Computed values

At the HSE06 level, a (001) film of Al2Si2O7 (about 9 Å thick (on the ordered crystal's own axes), with Ga for the outermost Al) shows a calculated band gap of 5.77 eV.

According to revPBE, Hf1 O8 Ti2 Zr1 (C222) has a calculated band gap of 2.33 eV.

According to GW (G₀W₀@PBE), Al1 Ga2 In1 S6 (R3) has a calculated band gap of 1.74 eV.

According to HSE06@PBE, Ge3 O8 Sn1 (C2) has a calculated band gap of 4.61 eV.

Measurements on NaNbO3 (Pm-3m) find an optical gap of 3.29 eV (cubic, powder, polymerised gel synthesis, UV-visible absorption). According to HSE06@PBE, NaNbO3 (Pm-3m) has a calculated band gap of 3.58 eV.

Experimentally, bulk Sb2Se3 (Pnma) has a band gap of 1.2 eV (300 K). At the PBE0@PBE level, a 2D sheet of orthorhombic diantimony triselenide (1L nanosheet) shows a calculated band gap of 2.01 eV.

At the LDA level, a 2D sheet of S8 Si1 Sn3 (C2/m) (1L nanosheet) shows a calculated band gap of 1.06 eV.

According to WC, Ag1 Pb4 (Ccce) has a calculated band gap of 0.00 eV.

At the AM05 level, Bi1 Lu1 O8 V2 (I-4) shows a calculated band gap of 2.34 eV.

When PbSe (NaCl type, Fm-3m) is measured, the band gap is 0.26 eV (at L). At the rev-vdW-DF2 level, lead monoselenide (PbSe) (Cmcm) shows a calculated band gap of 0.74 eV.

In the lab, bulk MoO3 (orthorhombic layered, Pnma) shows a band gap of 3.0 eV. At the HSE06@PBE level, a sheet of α-MoO3 (Pnma) (2 layers) shows a calculated band gap of 3.26 eV.

According to LDA, a 2D sheet of Nb1 Se2 Te6 W3 (Pm) (1L nanosheet) has a calculated band gap of 0.00 eV.

Experimentally, LiCl (Fm-3m) has a band gap of 9.5 eV (approximate, exciton absorption not clearly separated, optical absorption). According to PBE+D3, rock-salt lithium chloride has a calculated band gap of 6.51 eV.

Experiment gives CdS (P63mc) a band gap of 2.45 eV (wurtzite, direct). According to AM05, wurtzite cadmium monosulfide (P6_3mc) has a calculated band gap of 1.16 eV.

According to HSE06@PBE, F14 Ge1 Si1 Tl6 (Cmmm) has a calculated band gap of 4.66 eV.

At the r2SCAN level, the (110) surface plane of Ag1 Al1 Ni1 (I4mm) (slab thickness = 10.6 Å) shows a calculated band gap of 0.00 eV.